Calculated properties

Formula	Space group	System	Functional	Volume [Å³/atom]	measured
Ti2NbCN2	P3m1	-	DFT (PBE)	10.2	-
c-BN	-	biaxial ε_∥ = +3%, (001) plane	GFN1-xTB (tight binding)	6.1	unstrained BN (F-43m): volume = 5.91 Å³/atom (diffraction)
hcp La	P63/mmc	at p = 2 GPa	MACE-MPA-0 (machine-learned potential)	34.7	La (Fm-3m) at ambient pressure: volume = 37.30 Å³/atom (diffraction)
zinc-blende ZnSe	F-43m	-	DFT (r2SCAN)	22.7	volume = 22.76 Å³/atom (diffraction)
sphalerite-type CdTe	-	-	DFT (r2SCAN)	35.3	volume = 34.01 Å³/atom (diffraction)
WVC2	P-6m2	-	DFT (PBE)	10.0	-
rock-salt ScS	Fm-3m	+2.4% strain applied along the [001] axis	PET-MAD-S 1.6 (machine-learned potential)	18.0	unstrained ScS (Fm-3m): volume = 17.23 Å³/atom (diffraction)
AuCu3-type ScGa3	-	-	DFT (PBEsol)	16.6	volume = 17.17 Å³/atom (diffraction)
ScAg2Mg	Fm-3m	-	DFT (PBEsol)	18.4	-
rock-salt BaSe	-	biaxial ε_∥ = +1%, (001) plane	SevenNet-0+D3(BJ) (machine-learned potential)	36.2	unstrained BaSe (Fm-3m): volume = 35.94 Å³/atom (diffraction)
zinc-blende GaP	-	biaxial ε_∥ = -1%, (111) plane	DFT (PBEsol)	19.8	unstrained GaP (F-43m): volume = 20.24 Å³/atom (diffraction)
NbMo2B6	R-3m	-	DFT (PBEsol)	8.8	-
HfMoSi4	P4/mmm	-	DFT (PBE)	14.9	-
CuAl	Pm-3m	-	EAM (force field)	14.0	CuAl (C2/m): volume = 14.03 Å³/atom (diffraction)
brucite (MgH2O2)	-	at p = 3 GPa	PBE+D3(BJ)	7.6	MgH2O2 (P-3m1) at ambient pressure: volume = 8.20 Å³/atom (diffraction)
Ta2Si	I4/mcm	-	SevenNet-l3i5 (machine-learned potential)	16.3	-
B1 CsF	-	at p = 6 GPa	DFT (PBEsol)	22.7	CsF (Fm-3m) at ambient pressure: volume = 27.11 Å³/atom (diffraction)
TiVSi2	P4/mmm	-	DFT (PBEsol)	15.0	-
Ti2HfCN2	I4/mmm	-	DFT (r2SCAN)	10.6	-
ZnOsO4	P2/c	-	DFT (r2SCAN)	10.9	-
B2 RhAl	Pm-3m	-	DFT (PBEsol)	13.1	-
LiI	P63mc	-	PBE+SOC	34.5	LiI (Fm-3m): volume = 27.00 Å³/atom (diffraction)
In2AlP3	Imm2	-	PET-OMAD-S (machine-learned potential)	23.6	-
B4 ZnO	-	+0.75% strain applied along the [0001] axis	MACE-MPA-0 (machine-learned potential)	12.5	unstrained ZnO (P63mc): volume = 11.90 Å³/atom (293 K, diffraction)